DFT results

* CoMnP4 (#10), in the unit cell of MnRuP4: DFT-r2SCAN (remark: without LO-TO splitting) highest Γ-point phonon frequency 423 cm-1
* Al4As3Bi (P-43m), on the lattice of Ga4As3Bi: DFT-PBEsol lowest optical phonon frequency at Γ (imaginary shown as negative) 63.06 cm-1
* BrLi10N3 (#187): DFT-HSE06 average volume per atom 12.8 Å3/atom
* S2SeTeZr2 (#156): HSE06+D3(BJ) density of states N(E) averaged over approximately E_F ± 0.2 eV 0.183 states/eV per atom, G_VRH 28.07 GPa, Young's modulus (Voigt–Reuss–Hill average) 68.25 GPa, elastic stiffness constant C11 108.0 GPa, elastic stiffness constant C12 17.01 GPa, elastic stiffness constant C13 16.24 GPa
* GeSnV6 (#200): r2SCAN+D3(BJ) average volume per atom 13.9 Å3/atom
* Mg3O5Zn2 (#139), at 6 GPa: DFT-HSE06 calculated lowest direct band-gap energy E_dir 5.156 eV
* AgC2N3 (#62), -1% biaxial strain parallel to (001): DFT-r2SCAN lattice parameter along the a axis 15.88 angstrom, lattice parameter b 3.505 angstrom, length of lattice vector c 6.297 angstrom, ρ_calc 3.295 g cm⁻³, average nearest-neighbor distance ⟨d_NN⟩ 1.336 angstrom, shortest C–neighbor distance in the first coordination shell 1.166 angstrom; vs observed: AgC2N3 (Pnma): a = 16.133, b = 3.612, c = 5.983 Å (diffraction, on the paper's own axes)
* PtPdNi2Si2 (P4mm), -1.6% uniaxial strain along [001]: DFT-r2SCAN 300 K lattice-scattering resistivity in the basal plane 9.832 μΩ-cm, phonon-limited electrical resistivity ρ_c at 300 K 11.98 μΩ-cm, e-ph coupling constant 0.125, electron MFP at 300 K 26.36 nm
* AgBa2 (#140): r2SCAN+SOC average volume per atom 43.8 Å3/atom
* Al3GaN4 (#215): DD-RSH-CAM calculated band gap E_g 5.40 eV; vs observed: Al0.75Ga0.25N (alloy, wurtzite, P63mc): band gap 5.25 eV (film, 300 K, deep-UV photoluminescence)
* Al2As3Ga4P3 (#115): PET-OMat-S (machine-learned potential) lowest optical phonon frequency at Γ (imaginary shown as negative) 57.00 cm-1
* AlCu2GaSTe3 (#1): r2SCAN+D3(BJ)-ATM (remark: doubtful: it includes the strain energy of another functional's geometry) enthalpy of mixing ΔH_mix from the C2 end members Cu2Al2STe3 and Cu2Ga2STe3 0.450 meV per atom
* MgO5Ti2 (#63), in the unit cell of MgCr2O5: DFT-PBEsol lowest optical phonon frequency at Γ (imaginary shown as negative) -152.1 cm-1
* Ba2GaO6Ta (#225): DFT-r2SCAN (remark: without LO-TO splitting) highest Γ-point phonon frequency 789 cm-1
* CdO3Si (#148): DFT-PBEsol average volume per atom 10.4 Å3/atom; vs observed: CdO3Si (P21/c): volume 12.62 Å³/atom (293 K, diffraction)
* As3Ga6P2Sb (#115), +1% biaxial strain parallel to (001): B3PW91 calculated lowest direct band-gap energy E_dir 1.501 eV
* AuPtY2 (#123), in the unit cell of Ca2PtAu: DFT-HSE06 calculated band gap E_g 0.00 eV
* IrRh5V2 (#139): DFT (LDA) (remark: doubtful: it includes the strain energy of another functional's geometry) formation energy per atom -0.41 eV atom⁻¹
* MoTa2W (#225): DFT (LDA) calculated band gap E_g 0.00 eV
* AlCa2Ga3La2Si4 (#8): DFT-PBEsol density of states N(E) averaged over approximately E_F ± 0.4 eV 0.427 states/eV per atom, G_VRH 50.38 GPa, Young's modulus (Voigt–Reuss–Hill average) 121.0 GPa, max. Γ phonon freq. (computed cell) 460.5 cm-1, enthalpy of mixing ΔH_mix from the P-3m1 end members CaLaAl2Si2 and CaLaGa2Si2 2.232 meV per atom, Poisson's ratio (Voigt–Reuss–Hill average) 0.201
* As2Ga4SeSn (#121): SevenNet-l3i5+D3(BJ) (machine-learned potential) (remark: without LO-TO splitting) highest Γ-point phonon frequency 236 cm-1
* GaIrRuV (#216), at 1.5 GPa: DFT-PBEsol net magnetic moment μ 0.24 Bohr magnetons per atom
* As3Sc4Se (#65): DFT-r2SCAN calculated band gap E_g 0.00 eV
* BiClO2Sn (#107), in the unit cell of SnBiO2Br: DFT-HSE06 calculated band gap E_g 2.62 eV